{"compound": "Mg8Cd7SnTe4Se12", "space_group": "P1", "method": "HSEsol", "average volume per atom [Å3/atom]": 28.6}
{"compound": "stannite CuZn2InS4", "space_group": "I-42m", "method": "an optimally tuned hybrid (PBE-based)", "short-range HFX fraction αSR (tuned) [%]": 26.5, "spatial spread of the Wannier orbital on which the hybrid functional is tuned [Å²]": 0.67}
{"compound": "NbAs2 (niobium diarsenide)", "space_group": "C2/m", "system": "(20-1)-oriented surface", "method": "RPBE", "RPBE adsorption energy of O [eV]": 0.42}
{"compound": "Ho5Si3C", "space_group": "P6_3/mcm", "system": "(0001)-oriented surface", "method": "r²SCAN", "vacuum work function [eV]": 2.54}
{"compound": "La6TeO12", "space_group": "R-3", "method": "r²SCAN", "shear modulus of elasticity [GPa]": 54, "modulus of elasticity [GPa]": 143}
{"compound": "C5H9O2N", "space_group": "P21/c", "method": "r2SCAN+rVV10", "bulk modulus B0 [GPa]": 19}
{"compound": "Sr5As2P6", "space_group": "C2/m", "method": "G0W0 with spin-orbit coupling", "theoretical electronic band gap [eV]": 1.95}
{"compound": "SmInS3", "space_group": "Pnma", "system": "(100) surface", "method": "r2SCAN+rVV10", "E_surf [J/m^2]": 0.49}
{"compound": "InMo3Te3", "space_group": "P63/m", "method": "r2SCAN+rVV10", "γ (most stable face and termination) [J/m^2]": 0.18}
{"compound": "Ti6O", "space_group": "P-31m", "method": "r²SCAN", "average volume per atom [Å3/atom]": 15.2, "expt.": "volume = 15.43 Å³/atom (diffraction)"}
{"compound": "Ca2SiB2O7", "space_group": "P-421m", "method": "r²SCAN", "E_form [eV atom⁻¹]": -3.08}
{"compound": "TiOsGe", "space_group": "Ima2", "system": "(101) surface", "method": "r²SCAN", "E_surf [J/m^2]": 1.88}
{"compound": "Li2MgZrO4", "space_group": "I-4m2", "method": "derived from HSE06, and from the study of self-trapping (r2SCAN+rVV10, with the carrier's self-interaction removed), with any spin-orbit correction", "theoretical Eg (incl. any SOC shift) − STH level depth [eV]": 2.53}
{"compound": "cubic lutetium sesquioxide", "method": "SCAN", "E_form [eV atom⁻¹]": -3.84, "expt.": "formation enthalpy = -1878 kJ/mol (C-type)"}
{"compound": "Zn2VO4", "space_group": "Imma", "method": "HSE06 (on a learned potential's structures, which DFT didn't relax again where its forces were small, with any size correction from that potential's own relaxations, and in HSE06's lattice)", "Em (Cu_i, lowest-barrier path, HSE06) [eV]": 0.4}
{"compound": "BaSr11Lu24O48", "space_group": "Imm2", "method": "r²SCAN", "E_form [eV atom⁻¹]": -3.59}
{"compound": "AgZn2O(BO3)", "space_group": "P2_1/c", "method": "r²SCAN", "average volume per atom [Å3/atom]": 13.8}
{"compound": "Mg8Cd15SnSe16S8", "space_group": "P1", "method": "HSEsol", "theoretical electronic band gap [eV]": 1.31}
{"compound": "In2IrO6", "space_group": "P321", "system": "neutral O-site vacancy (VO), μ_O at the O-rich limit", "method": "r²SCAN", "defect formation enthalpy ΔHf [eV]": 2.64}
{"compound": "TaAu5", "space_group": "P4/mmm", "method": "r²SCAN", "net spin moment [μB per atom]": 0.00}
{"compound": "inverse spinel dizinc stannate", "space_group": "Imma", "system": "Na in an interstitial position (Na_i)", "method": "a hydrogen-like model (on r2SCAN's band mass)", "remark": "a hydrogen-like estimate", "EC − ED [eV]": 0.03, "distance of the deepest charge transition level from the closer band edge [eV]": 0.03}
{"compound": "Ag4CdGe2S7", "space_group": "Cc", "system": "NM calculation", "method": "r2SCAN+rVV10", "average volume per atom [Å3/atom]": 22.2, "expt.": "Ag4CdGe2S7 (Cc): volume = 22.37 Å³/atom (diffraction)"}
{"compound": "NiAs-type RhBi", "space_group": "P63/mmc", "system": "(11-20) surface", "method": "the study of adsorption in HSE06+D4 (starting from r2SCAN's structures)", "H adsorption energy (HSE06+D4) [eV]": -0.74, "HSE06-D4 adsorption energy of CO [eV]": -1.98, "difference in adsorption energies (H minus CO) at the HSE06-D4 level [eV]": 1.24}
{"compound": "Ni2SbAsO6", "space_group": "P-1", "system": "(101)-oriented surface", "method": "r2SCAN+U+rVV10", "E_surf [J/m^2]": 0.99}